With DFT-PBEsol, we obtain for orthorhombic TiMoN2 in Imm2 an arithmetic mean of the Voigt and Reuss shear moduli of 254.3 GPa, a polycrystalline Young's modulus (Hill) of 611.4 GPa, a Hill-averaged Poisson ratio of 0.202, a longitudinal sound speed in the polycrystalline material of 9.565 km/s, a polycrystalline transverse sound velocity of 5.844 km/s and an elastic Debye temperature θD of 904.6 K.

With vdW-DF-C09, we obtain for tetragonal LiAgIn2Te4 in I-4 an average volume per atom of 33.4 Å^3/atom.

With DFT-PBE, we obtain for γ-TiAl in P4/mmm (1 + 1 superlattice) an average volume per atom of 16.2 Å^3/atom.

With PBEsol+D3(BJ), we obtain for tetragonal InAl2PAs2 in I-4m2 a calculated bandgap energy of 1.24 eV.

Calculations on δ-TiH2 in Fm-3m with PET-OMAD-S (machine-learned potential) yield an average volume per atom of 7.0 Å^3/atom. In experiments on it, the volume is 7.42 Å³/atom (diffraction).

With DFT-PBE, we obtain for trigonal InGaAlP3 in P3m1 a hole effective mass (harmonic mean over directions) of 0.248 m_e.

Calculations on rock-salt YS in Fm-3m with DFT-PBEsol yield an average volume per atom of 20.3 Å^3/atom. Measurements on it find a volume of 20.65 Å³/atom (diffraction).

With DFT-PBE, we obtain for cubic ZnO in F-43m an energy relative to wurtzite of 7.07 meV atom⁻¹.

Calculations on rhombohedral GaBP2 in R3m (+3% biaxial strain in the (0001) plane, other dimensions held) with PET-MAD-S 1.6+D3(BJ) (machine-learned potential) yield an E(ε) − E(0) of 21.45 meV atom⁻¹ and a mean biaxial stress (tension positive) of 6.948 GPa.

Calculations on BaSe in Fm-3m (on the lattice of BaS) with DFT-PBEsol yield a calculated Eg (direct) of 1.747 eV. Measurements on unstrained BaSe (NaCl structure, Fm-3m) find a smallest direct gap of 3.66 eV (2 K, at X).

With DFT-PBEsol, we obtain for MgZnF4 in I41md (remark: doubtful) a hole effective mass (harmonic mean over directions) of 2.881 m_e.

Calculations on AlN (-1% biaxial strain in the (0001) plane) with PBEsol on HSE06 bands + spin-orbit coupling yield an isotropically averaged electron mobility μe at 300 K of 814.3 cm2/V·s, an average in-plane electron mobility at 300 K (strain plane) of 914.3 cm2/V·s, an out-of-plane component of the electron mobility μn under in-plane strain (300 K) of 614.2 cm2/V·s, a Tr(μh)/3 at T = 300 K of 48.42 cm2/V·s, an average hole mobility in the strained plane at 300 K of 19.46 cm2/V·s and a hole mobility μ⊥ at 300 K (perpendicular to the strain plane) of 106.3 cm2/V·s. In experiments on unstrained AlN (P63mc), the electron mobility is 426 cm²/(V s). In experiments on unstrained AlN (wurtzite, P63mc), the hole mobility is 14 cm²/(V s) (highest value).

With DFT-PBEsol, we obtain for tetragonal ZrTi2N3 in I4/mmm a basal-plane ρe-ph at 300 K of 21.78 micro-ohm cm, a phonon-limited resistivity along the c axis at 300 K of 40.01 micro-ohm cm, a λep of 0.808 and a mean free path of electrons at 300 K of 3.388 nm.

With DFT-PBEsol, we obtain for Nb a density of states N(E) averaged over approximately EF ± 0.2 eV of 1.471 states/eV per atom, an avg. Fermi velocity vF of 5.745 10⁵ m/s, an elastic constant C11 of 269.0 GPa, an elastic constant C12 of 140.5 GPa, a direction-averaged Drude plasma frequency of 9.428 eV and a (ρλ)_avg over directions of 3.832 10⁻¹⁶ Ω m². As measured, it has a C11 of 247 GPa (single crystal, 300 K), a C12 of 135 GPa (single crystal, 300 K), a plasma energy of 7.91 eV (from infrared Drude fit, optical) and a product of resistivity and mean free path of 3.7 10⁻¹⁶ Ω m² (the empirical constant of Goodman and Kuhn).

With WC, we obtain for Pd an average volume per atom of 14.7 Å^3/atom. As measured, Pd (Fm-3m) has a volume of 14.75 Å³/atom (diffraction).

Calculations on CuAu-ordered GaAlAs2 in P-4m2 (+1.6% uniaxial strain along [001]) with AM05 (remark: doubtful) yield a CBM effective mass of 0.07 m_e.

With DFT-PBEsol, we obtain for layered LiCoO2 in R-3m (+2.4% biaxial strain in the (0001) plane) an E(ε) − E(0) of 11.31 meV atom⁻¹ and a mean biaxial stress (tension positive) of 9.706 GPa.

With DFT-r2SCAN, we obtain for KTaO3 in Pm-3m (+2% biaxial strain in the (001) plane, other dimensions held) an E(ε) − E(0) of 15.55 meV atom⁻¹ and a mean biaxial stress (tension positive) of 9.656 GPa.

With DFT-PBE, we obtain for beta-Pd3Mg in Pm-3m a calculated bandgap energy of 0.00 eV.

Calculations on NaIn in Fd-3m with DFT-PBE yield a density of states N(E) averaged over approximately EF ± 0.2 eV of 0.271 states/eV per atom and an avg. Fermi velocity vF of 7.368 10⁵ m/s.

With DFT-r2SCAN, we obtain for orthorhombic NbTi3N4 in Cmmm a density of states N(E) averaged over approximately EF ± 0.2 eV of 0.423 states/eV per atom, an arithmetic mean of the Voigt and Reuss shear moduli of 191.5 GPa, a polycrystalline Young's modulus (Hill) of 474.5 GPa, a Hill-averaged Poisson ratio of 0.239, a longitudinal sound speed in the polycrystalline material of 9.497 km/s and a polycrystalline transverse sound velocity of 5.562 km/s.

With DFT-PBEsol, we obtain for rhombohedral AlF3 (-3% biaxial strain in the (0001) plane) a relative change in the (0001) interplanar spacing of 1.122 %.

Calculations on rhombohedral NaNCO in R3m (-2% biaxial strain in the (11-20) plane) with DFT-r2SCAN yield an average volume per atom of 13.5 Å^3/atom. When unstrained NaNCO (R3m) is measured, the volume is 13.93 Å³/atom (diffraction).

With DFT-PBEsol, we obtain for tetragonal HfVGe2 in P4/mmm (remark: not the ground state) an enthalpy of formation of -0.19 eV atom⁻¹.